First-principles data

| Crystal | Symmetry | System | Theory | Result | experiment |
|---|---|---|---|---|---|
| BiKOCl2 | No. 63 | - | r²SCAN | cell volume per atom 41 Å^3/atom | - |
| MgZr3Fe8 | P-4m2 | - | r²SCAN | cell volume per atom 15 Å^3/atom | - |
| GeNH3Br2 | No. 8 | - | r2SCAN+rVV10 | crystal density 3.26 g/cm³; energy relative to the most stable decomposition products 19 meV per atom; atomisation energy per atom 3.22 eV per atom | - |
| Sb2O3 | No. 160 | - | r²SCAN | calculated minimum vertical gap between the valence and conduction bands 2.88 eV | Sb2O3 (Pccn): optical gap = 3.32 eV (taking the transition as direct, at an unstated temperature, by diffuse reflectance, on a powder) |
| La3BN3F3 | No. 176 | temperature: 300 | Boltzmann equation in PET-MAD, on a structure that the potential relaxed and DFT didn't | off-diagonal share of the lattice thermal conductivity at 300 K in an MLIP-based BTE calculation 7 %; τ_4ph⁻¹/τ_tot⁻¹ for heat-carrying phonons at T = 300 K (machine-learned potential, Boltzmann equation) 6 %; thermal-conductivity-weighted median phonon mean free path at 300 K from the BTE with a machine-learning interatomic potential 27.7 nm | - |
| Cu8P | Cmcm | - | r²SCAN | atomisation energy per atom 3.83 eV per atom; density of states at the Fermi level 0.276 per eV per atom | - |
| NiSi2P3 | No. 36 | - | r²SCAN | cell volume per atom 17 Å^3/atom | - |
| SnPbS2 | No. 26 | - | r²SCAN | maximum eigenvalue of the hole effective-mass tensor 2.22 m0; vertical energy spacing from the valence band edge to the next band below 0.40 eV; minimum CB to CB+1 separation ΔE_min around the CBM 0.72 eV; minimum energy spacing between the highest and second-highest valence bands near the band edge 0.07 eV; average effective mass of the heavier carrier (r2SCAN) 0.49 m0 | - |
| SnNiAc | No. 109 | - | r²SCAN | cell volume per atom 26 Å^3/atom | - |
| alpha-SnSe | - | - | r²SCAN | net magnetic moment μ 0.0 μ_B/atom | - |
| ScAs | P63/mmc | - | r²SCAN | crystal density 4.77 g/cm³; energy relative to the most stable decomposition products 40 meV per atom; density of states at the Fermi level 0.11 per eV per atom | - |
| FeNbP | No. 62 | - | PBEsol | crystal density 8.02 g/cm³; density of states at the Fermi level 0.28 per eV per atom | - |
| Rb2Se3 | No. 36 | - | r2SCAN+rVV10 | crystal density 4.10 g/cm³; energy relative to the most stable decomposition products -39 meV per atom; atomisation energy per atom 2.92 eV per atom | - |
| SbOBr | No. 54 | - | r²SCAN | cell volume per atom 24 Å^3/atom | - |
| Pd2TeI2 | No. 66 | - | HSE06 | calculated band gap 0.6 eV | - |
| TaSnNF4 | No. 75 | - | r²SCAN | calculated Kane parameter E_p for the transition across the lowest direct bandgap 0.06 eV | - |
| KNaTiO3 | C2/c | - | HSE06 | E_f -2.5 eV per atom | - |
| InKCs2Cl6 | No. 12 | - | r²SCAN | E_f -2.0 eV per atom | - |
| AlMg2B6 | No. 191 | - | r²SCAN | E_f -0.2 eV per atom | - |
| IrLaSbO | No. 129 | - | r²SCAN | E_f -1.9 eV per atom | - |
| YCsO2 | No. 166 | carriers: electrons | a model fitted to full electron-phonon transport (PBEsol, on bands fitted to HSE06's) | optimal orientation-averaged n-type S²σ from a model fitted to full e-ph matrix elements 13 μW/(cm K²) | - |
| GeTe | Pmc21 | - | r2SCAN+rVV10 | net magnetic moment μ 0.0 μ_B/atom | - |
| CuTe | Cmcm | - | r2SCAN+rVV10 | calculated band gap 0.0 eV | - |
| Zr4ON4 | I4/m | - | r²SCAN | net magnetic moment μ 0.0 μ_B/atom | - |